formula & space group & method & remark & volume [Å³ per atom] & observed \\
\hline
monoclinic Au$_2$HgSiS$_2$Se$_2$ & C2, #5 & rev-vdW-DF2 & - & 23.9 & - \\
Ta5W & C2/m & PET-MAD-S 1.6 (machine-learned potential) & - & 17.7 & - \\
CaAuP & Amm2 & r2SCAN meta-GGA & - & 21.0 & CaAuP (P63/mmc): volume 20.47 Å³/atom (diffraction) \\
rhombohedral Ti$_2$Mn$_2$Ru & R$\bar{3}$m, #166 & SCAN+rVV10 & doubtful & 14.4 & - \\
chalcopyrite ZnGeAs$_2$ & I$\bar{4}$2d, #122 & HSEsol & - & 22.1 & volume 22.40 Å³/atom (diffraction) \\
monoclinic Mg2CoZnCu2 & C2/m & HISS & - & 14.3 & - \\
tetragonal La$_4$SnSe$_2$S & I4/mmm, #139 & PET-OMat-S (machine-learned potential) & - & 29.6 & - \\
Ta3TiV2C6 & P4mm & DFT (PBEsol) & - & 10.1 & - \\